{"compound": "ordered Si0.5Sn0.5", "space_group": "P-6m2", "method": "GGA-PBE", "V/N [Å³ per atom]": 27.9}
{"compound": "Al3AsSb2", "space_group": "P3m1", "system": "+1.5% [0001] uniaxial strain", "method": "GGA-PBEsol", "V/N [Å³ per atom]": 27.4}
{"compound": "ε-dititanium nitride", "space_group": "P4_2/mnm", "system": "+1.6% [110] uniaxial strain", "experiment": "unstrained Ti2N (P42/mnm): volume 12.37 Å³/atom (diffraction)", "method": "LDA", "V/N [Å³ per atom]": 11.9}
{"compound": "B2 AlSc", "space_group": "Pm-3m", "method": "AM05", "V/N [Å³ per atom]": 18.9}